Computed values

SnAs2S [Pmn21]; r2SCAN+rVV10; net magnetization: 0.00 μ_B/atom
CoMn2O5(OH) [Pmn21]; r2SCAN+U; maximum magnetic moment on an individual atom: 2.52 μ_B; μ_0M_s: 0.00 T; energy change from FM to the most stable non-FM ordering: -2 meV per magnetic atom
Li4Fe3VO8 [R-3m]; HSE; HSE06 band gap: 1.50 eV
Ti2MoAl [F-43m]; GGA-PBE; enthalpy of formation: -0.13 eV/atom
LiMn2OF3 [I4mm]; r2SCAN+U; enthalpy of formation: -2.61 eV/atom
Cu(OH)F [P21/c]; PBE0; enthalpy of formation: -1.34 eV/atom
Ba2ZnUO6 [Fm-3m]; r²SCAN; density ρ: 7.56 g cm⁻³; cohesive energy E_c: 5.83 eV/atom
NiSi2P3 [Imm2]; r²SCAN; theoretical energy gap: 0.00 eV
LiCu3SiS4 [P-43m]; r²SCAN; net magnetization: 0.00 μ_B/atom
KSbSe2 [C2/c]; HSE; theoretical lowest direct bandgap: 1.87 eV
Cs3In2Cl9 [R-3c]; r2SCAN+rVV10; enthalpy of formation: -1.94 eV/atom
Zn(HSeO3)2·2H2O [P21/c]; r2SCAN+rVV10; mean atomic volume: 10.2 Å³/atom; vs observed: volume = 10.73 Å³/atom (diffraction)
Nd2TeS2 [P-3m1]; r²SCAN; shear modulus μ: 24 GPa; Young's modulus (Y): 65 GPa
Ba6V2W2O17 [R3m]; r²SCAN; enthalpy of formation: -2.98 eV/atom
Y3Au4In2 [Amm2]; r²SCAN; net magnetization: 0.00 μ_B/atom
LiBaPdSi [P4/nmm]; r²SCAN; density ρ: 4.07 g cm⁻³; cohesive energy E_c: 3.55 eV/atom; density of states at the Fermi energy: 0.61 per eV per atom
K4CO5 [Cc]; the learned potential PET-MAD, at its own relaxed structure and not DFT's; equilibrium volume predicted by a machine-learned interatomic potential: 18.59 Å³/atom; energy of formation from structural optimisation using only a machine-learning force field: -1.595 eV/atom; distance to the convex hull for the structure optimised solely with a machine-learnt potential: 37 meV/atom
SrFe2Se4 [I-4]; r²SCAN; theoretical lowest direct bandgap: 0.59 eV
TlReCl6 [P42/mmc]; r2SCAN+rVV10; mean atomic volume: 27.7 Å³/atom
Li5IO6 [C2/m]; GGA-PBE; mean atomic volume: 9.3 Å³/atom
SrAl2C2 [P-3m1]; HSE; theoretical energy gap: 1.13 eV
Mn2CrF6 [C2/m], transition: Curie; r2SCAN+U fit to orders, Monte Carlo; T_C (energy-mapping method): 20 K
Tm5CuSb2 [I4/mcm]; the learned potential PET-OMat, at its own relaxed structure and not DFT's; V_0 (MLIP-relaxed structure): 25.56 Å³/atom; formation energy ΔE_f with structures relaxed and evaluated by a machine-learned interatomic potential: -0.592 eV/atom; ML-potential decomposition energy (negative if stable, all structures relaxed with the same potential): 48 meV/atom
TlVF6 [R-3m]; r²SCAN; enthalpy of formation: -2.79 eV/atom